DFT results

Crystal  Space group  System  measured  Functional  Remark  EA [eV]
tetragonal Y2ScInN4(100) surface  #139  film thickness 11.9 Å  -  PBE0  -  2.41
β-Si3N4  P63/m  (0001) surface, 5.8 Å film  Si3N4 (amorphous): electron affinity 2 eV  PBE+D3  -  3.82
silver(I) chloride  -  (001)-oriented film, ~11 Å thick, outermost Ag replaced by Li  -  revPBE  -  3.54
orthorhombic TlTaS3(010) surface  #62  film thickness 5.2 Å  -  rev-vdW-DF2  -  5.05
zinc-blende gallium(III) nitride(110) surface  #216  film thickness 4.8 Å  GaN (P63mc): electron affinity 4.1 eV  PBEsol  -  4.33
monoclinic ordered Mg0.25Zn0.75O(010) surface  #8  film thickness 4.9 Å  -  RPBE  -  3.10
tetragonal sodium lanthanum sulfide(110) surface  #141  film thickness 8.1 Å  -  HSE06@PBE  -  1.71
rhombohedral Al4PAsSb2(11-20) surface  #160  film thickness 8.4 Å  -  PBE  -  4.17
monoclinic ordered In0.75Ga0.25Se  #11  two-dimensional crystal, 1 layer thick  -  PBEsol+D3  doubtful  4.49
hexagonal ScTlS2(11-20) surface  #194  film thickness 7.5 Å  -  PBEsol  -  3.11
rhombohedral ordered Li2S0.5Se0.5(11-20) surface  #166  film thickness 6.2 Å  -  LDA  -  2.65
monoclinic PtPdSe2S2(001) surface  #14  film thickness 5.6 Å  -  TPSS  -  4.23
wulfenite (lead(II) molybdate)  -  (001) facet, film thickness 12.0 Å  -  PBE  -  4.18
rhombohedral Sb2Se3  R-3m  sheet, 3 layers  Sb2Se3 (Pnma): electron affinity 4.15 eV  LDA  -  5.00
orthorhombic ordered Ga0.25Al0.75N(100) surface  #31  film thickness 4.7 Å  -  PBE  -  3.59
tetragonal stannous oxide  -  two-dimensional crystal, number of layers: 2  SnO (P4/nmm): electron affinity 3.8 eV (printed film about 4 nm thick, UPS)  PBE+D3  -  3.50
rhombohedral PbSnSSe(11-20) surface  #160  film thickness 4.2 Å  -  vdW-DF-cx  -  3.28
monoclinic ZnSiPAs(010) surface  #9  film thickness 3.9 Å  -  PBEsol  -  4.36
monoclinic In3PAsSb(010) surface  #8  film thickness 8.7 Å  -  r2SCAN  -  3.83
orthorhombic Ge2Si(100) surface  #74  7.9 Å thick hydrogen-passivated film  -  revPBE  -  3.17
InSe  R3m  sheet, 3 layers  InSe (layered, R3m): electron affinity 4.45 eV (few layers)  r²SCAN+rVV10  -  4.56
rock-salt zinc(II) oxide(001) surface  #225  film thickness 10.7 Å  ZnO (wurtzite, P63mc): electron affinity 4.35 eV  PBEsol+D3(BJ)  -  3.76
monoclinic yttrium niobate(001) surface  #13  film thickness 10.5 Å  -  PBEsol  -  3.73
trigonal ordered Sc0.5In0.5N(11-20) surface  #156  film thickness 7.1 Å  -  PBEsol  -  3.31
Be2Cd3S4Te  I-4m2  (100) surface, 5.8 Å film  -  r²SCAN+D3(BJ)  -  4.03
trigonal ordered Ge2.5Si0.5C(11-20) surface  #156  film thickness 9.0 Å  -  PBE  -  4.33
trigonal stannic oxide(0001) surface  #152  film thickness 8.5 Å  SnO2 (phase not stated): electron affinity 4.3 eV (conduction band minimum relative to vacuum)  PBE  -  5.73
tetragonal ordered RbCl0.5I0.5(110) surface  #123  film thickness 5.8 Å  -  HSE06@PBE  -  1.42
Bi2OSe2  -  neutral vacancy on the Se sublattice (VSe) (4-fold site) in a sheet, supercell of 20 atoms  -  PW91  doubtful  4.51
monoclinic ordered Hf0.5Zr0.5S2  #12  two-dimensional crystal, number of layers: 2  -  LDA  -  5.56
lead(II) sulfide  -  two-dimensional crystal  -  PBEsol  -  2.92
orthorhombic LaVN2F2(110) surface  #74  film thickness 10.7 Å  -  PBE  -  3.92